| Formula | Space group | System | experimental value | Method | Remark | net magnetization [μ_B/atom] |
|---|---|---|---|---|---|---|
| KLaRu2O6 | P4/mmm | - | - | AM05 | doubtful | 0.02 |
| NaCuMnSe2 | Cm | - | - | HSE06 | - | 0.00 |
| FeB2 | P6/mmm | - | - | BLYP | doubtful: it relaxed to a cell whose proportions differ from the given one's by over 8% | 0.30 |
| Rb2LiCrI6 | P-3m1 | (0001) in-plane biaxial strain of -2.25% | - | HSE06 | - | 0.30 |
| Y2Co4Si3P | P4mm | +2% [110] uniaxial strain | - | mBEEF | - | 0.16 |
| Hf3Cr2In3 | Immm | FM | - | PBEsol | - | 0.52 |
| MnPtNi2 | P4/mmm | - | - | HSE03 | doubtful | 1.44 |
| NiPd4In | Cmmm | P = 3 GPa | - | PBEsol | - | 0.11 |
| alpha-Sr2VO4 | I4/mmm | - | - | OFR2 | - | 0.13 |
| Ti2FePt9 | P4/mmm | - | - | optPBE-vdW | not the ground state | 0.40 |
| Co5Ni | Cmmm | - | - | PBEsol | - | 1.45 |
| L10 FeNi | - | P = 8 GPa | Fe0.5Ni0.5 (alloy, Fm-3m) at ambient pressure: saturation moment per atom = 1.69 μB (experimental value quoted from Swartzendruber et al.) | r2SCAN | - | 1.72 |
| CoPd5 | Cmmm | P = 5 GPa | - | PBEsol | - | 0.62 |
| Fe2CoNiB4 | Amm2 | (010) in-plane biaxial strain of +1% | - | r2SCAN | - | 0.23 |
| Cr3Fe | Cmcm | -2.4% biaxial strain in (001), no Poisson relaxation | - | MVS | doubtful | 0.66 |
| MnCu4Al5 | P4/mmm | -2.25% biaxial strain in the (100) plane | - | r2SCAN | - | 0.21 |
| Nb2Fe3Co | P63/mmc | - | - | PBEsol | - | 0.37 |
| FeNbGe2 | Pmmn | moments alternating up-down-up-down | - | PBEsol | - | 0.00 |
| TiFe4Zn | F-43m | +1.6% biaxial strain in (110), no Poisson relaxation | - | PBEsol | doubtful | 0.96 |
| MnS2 | P63mc | - | - | rev-vdW-DF2 | - | 0.95 |
| MnCo4Te6 | R-3 | -3% biaxial strain in the (0001) plane, other dimensions held | - | PBEsol | not the ground state | 0.25 |
| Pr3Sn | Pm-3m | - | - | HSE06 | - | 2.07 |
| MnPtS2 | R-3m | spins alternating (11-20) planes | - | r2SCAN | - | 0.00 |
| Ni12AlAgCu2 | P-1 | (010) in-plane biaxial strain of +3% | - | HSE06 | - | 0.62 |
| infinite-layer LaNiO2 | - | P = 5 GPa | - | HSE06 | - | 0.24 |
| Ti4CrC2N3 | R3m | - | - | r2SCAN | - | 0.21 |
| CrPd3Au | C2/c | (001)-layered antiferromagnetic order | - | r2SCAN-L | - | 0.00 |
| BaMnOsO6 | P312 | spins up-up-down | - | LDA | - | 0.08 |
| FeGa | Pm-3m | constrained to the AgGa lattice | - | rSCAN | - | 1.50 |
| ScPtCo2 | P4/mmm | moments alternating up-down-up-down | - | PBEsol | - | 0.00 |
| Rh4NiCu5 | P3m1 | (0001) in-plane biaxial strain of +0.5% | - | HSE06 | - | 0.21 |
| Ti2TaV3C4 | P-3m1 | P = 12 GPa | - | AM05 | - | 0.15 |